Calculated properties

Cu₂P₂U (P3̄m1) by DFT-PBEsol => spin polarisation near the Fermi level 99.05 %, maximum site-projected spin moment 1.716 μB [measured: ordered moment 2 μB (for U)]
Zr2Co2Au (P4/mbm), neutral Co-on-Zr antisite, 30-atom cell by DFT-r2SCAN => spin polarisation near the Fermi level -7.18 %, maximum site-projected spin moment 1.954 μB
L12 MnPt₃ (Pm3̄m), Ta at the Mn position, 1 in every 8 substituted by DFT-r2SCAN => spin polarisation near the Fermi level 15.84 %, total spin moment m_s of the cell 31.78 μB, maximum site-projected spin moment 4.186 μB
spinel Mg₂O₄V, Au at the vanadium position, 1 in every 4 substituted by DFT-r2SCAN (remark: doubtful) => spin polarisation near the Fermi level 32.16 %, total spin moment m_s of the cell 2.402 μB
PtPd6Ag (Fm-3m), Fe substituting for Pd, 1 in 24 by OFR2 => spin polarisation near the Fermi level -9.32 %, maximum site-projected spin moment 3.412 μB
Cu₂O₃Sr (Cmmm), Ni at the Cu position, 1 in every 12 substituted by DFT-r2SCAN => spin polarisation near the Fermi level -7.48 %
MnCo3Al4 (P4/mmm), (110) surface, 4.0 Å film by DFT-r2SCAN (remark: doubtful) => spin polarisation near the Fermi level -37.76 %
Ir2Co5 (C2/m), (001) surface, 16.8 Å film by DFT-r2SCAN => spin polarisation near the Fermi level -62.76 %, maximum site-projected spin moment 2.222 μB
Hf₃Pd₄ (R3̄), Mn at the Hf position, 1 in every 12 substituted by DFT-PBEsol => spin polarisation near the Fermi level -1.55 %
rock salt BiGd by DFT-r2SCAN (remark: doubtful) => spin polarisation near the Fermi level 46.00 %
AgAlCo₂(112̄0) surface (P6̄m2), 4.0-Å-thick slab by DFT-r2SCAN (remark: doubtful) => spin polarisation near the Fermi level -10.05 %
Co₂Ga₄Mn (P4/mmm) by r²SCAN+rVV10 (remark: doubtful: the run may have ended in a false, metastable or unconverged electronic or spin state) => spin polarisation near the Fermi level 1.48 %
BaLaMn₂S₅ (P4/mmm), I at the S position (site 2 of 2), 1 in every 20 substituted by r²SCAN+rVV10 (remark: not the ground state) => spin polarisation near the Fermi level 98.78 %, total spin moment m_s of the cell 37 μB, maximum site-projected spin moment 4.192 μB
Ni2As (Fm-3m), Fe substituting for Ni, 1 in 16 by DFT-PBEsol (remark: doubtful) => spin polarisation near the Fermi level 2.24 %, total spin moment m_s of the cell 1.528 μB
AgAuCoSn₂(112̄0) surface (P3m1), 4.3-Å-thick slab by DFT (LDA) (remark: doubtful) => spin polarisation near the Fermi level -18.28 %
Al₂Co₃Cu(110) surface (P4mm), 3.9-Å-thick slab by DFT-PBEsol (remark: doubtful) => spin polarisation near the Fermi level -32.64 %
FeCo5 (P-62m), (10-10) surface, 3.7 Å film by DFT (LDA) (remark: doubtful) => spin polarisation near the Fermi level -71.78 %
GdNiO3 (R-3c) by DFT-r2SCAN => spin polarisation near the Fermi level 91.53 %, maximum site-projected spin moment 6.759 μB
AlCoMnPt(110) surface (F4̄3m), 6.3-Å-thick slab by GAM (remark: doubtful) => spin polarisation near the Fermi level -39.20 %
NiI3 (R-3), sheet, 1 layer by r²SCAN+rVV10 => spin polarisation near the Fermi level 79.61 %, maximum site-projected spin moment 1.040 μB
Ge₂NpPd₂(100) surface (I4/mmm), 8.2-Å-thick slab by DFT-r2SCAN => spin polarisation near the Fermi level 17.68 %, maximum site-projected spin moment 4.054 μB
CrF₆Na (Fm3̄m), Sr at the Na position, 1 in every 4 substituted by DFT-r2SCAN (remark: doubtful) => spin polarisation near the Fermi level 100 %, total spin moment m_s of the cell 5 μB
Co₂FeNi₂(112̄0) surface (R3m), 3.7-Å-thick slab by DFT-PBEsol (remark: doubtful) => spin polarisation near the Fermi level -75.78 %
Co₄PSi₃Y₂ (P4mm) by DFT-HSE06 (remark: doubtful: the average over energy may be far from the value at the Fermi level itself, and can even change the other way) => spin polarisation near the Fermi level 2.36 %
MnMoTa₂(110) surface (P4/mmm), 6.6-Å-thick slab by DFT-r2SCAN (remark: doubtful) => spin polarisation near the Fermi level -32.81 %
EuGe₃Pd(100) surface (I4mm), 8.9-Å-thick slab by HISS (remark: doubtful) => spin polarisation near the Fermi level 3.84 %
TaMn2Si (Fm-3m) by HSE12 => spin polarisation near the Fermi level -99.99 %
Co₃Fe₄(0001) surface (R3̄m), 5.7-Å-thick slab by v2-sregTM (remark: doubtful) => spin polarisation near the Fermi level -23.52 %
VFe4Al3 (P4/mmm), Sn substituting for Al (site 2 of 2), 1 in 12 by DFT-r2SCAN (remark: doubtful: the average over energy may be far from the value at the Fermi level itself, and can even change the other way) => spin polarisation near the Fermi level -8.53 %
FeCo5Ni2 (I4/mmm), (100) surface, 3.5 Å film by DFT-r2SCAN (remark: doubtful) => spin polarisation near the Fermi level -56.56 %
CrO₄W(010) surface (Cmmm), 13.4-Å-thick slab by DFT-HSE06 (remark: not the ground state; doubtful) => spin polarisation near the Fermi level 75.19 %
TiVZn₄(110) surface (P4/mmm), 3.8-Å-thick slab by DFT-PBEsol => spin polarisation near the Fermi level -34.88 %, maximum site-projected spin moment 0.790 μB